Simulation summary

| compound | space group | system | expt. | theory | remark | result |
|---|---|---|---|---|---|---|
| lanthanum platinum arsenide LaPtAs | I4_1md | - | - | WC | - | average DOS within approximately ±0.2 eV of the Fermi level 0.494 states/eV per atom |
| ordered Hf2Se0.5S0.5 | P-6m2 | - | - | revTPSS | - | average DOS within approximately ±0.2 eV of the Fermi level 0.436 states/eV per atom |
| Cd4PbS4Se | R3m | in the unit cell of Cd4HgS4Se | - | HSE06 hybrid DFT | without LO-TO splitting | highest-frequency Γ mode without LO–TO splitting 324 cm⁻¹ |
| PbMg4SeTe4 | I4/mmm | under 2 GPa | - | PET-MAD-S 1.6 (machine-learned potential) | - | volume 26.0 Å^3/atom |
| vanadium molybdenum oxide V2MoO8 | Cmm2 | (001) in-plane biaxial strain of +2% | - | r2SCAN meta-GGA | - | elastic strain energy 11.08 meV/atom; avg. in-plane stress (+ = tension) 6.901 GPa |
| CaSiN2 | I-42d | - | CaSiN2 (Pbca): volume = 12.11 Å³/atom (150 K, diffraction) | PET-MAD-S 1.6 (machine-learned potential) | - | volume 12.0 Å^3/atom |
| WTi5 intermetallic | C2/m | - | - | DFT (PBEsol) | without LO-TO splitting | highest-frequency Γ mode without LO–TO splitting 252 cm⁻¹ |
| Ni2TaAl3 intermetallic | Cmmm | - | - | PET-OMat-S (machine-learned potential) | without LO-TO splitting | highest-frequency Γ mode without LO–TO splitting 384 cm⁻¹ |
| hafnium ruthenium silicide HfRu2Si2 | I4/mmm | - | - | revTPSS | doubtful: it includes the strain energy of another functional's geometry | enthalpy of formation -0.78 eV per atom |
| α-AgGaO2 | R-3m | uniaxial [11-20] strain of +2%, laterally clamped | - | HSE06 hybrid DFT | - | average nearest-neighbour interatomic distance 2.019 angstrom; shortest Ag–X distance (X in the first shell) 2.102 angstrom; distance from silver to the furthest atom in its first coordination sphere 2.102 angstrom |
| triclinic Mg2V2O7 | - | uniaxial [100] strain of +1.6%, laterally clamped | unstrained Mg2V2O7 (P-1): static permittivity = 10.5 (polycrystal, microwave dielectric measurement) | r2SCAN meta-GGA | - | static relative permittivity 12.2 |
| cesium sodium selenide CsNaSe | P4/nmm | - | a = 4.99, c = 8.087 Å (diffraction) | r2SCAN meta-GGA | - | lattice parameter a 4.990 angstrom; c 8.125 angstrom; mass per unit volume 3.856 g/cm³; average nearest-neighbour interatomic distance 3.206 angstrom; average distance from Na to its 4 nearest neighbors 2.952 angstrom |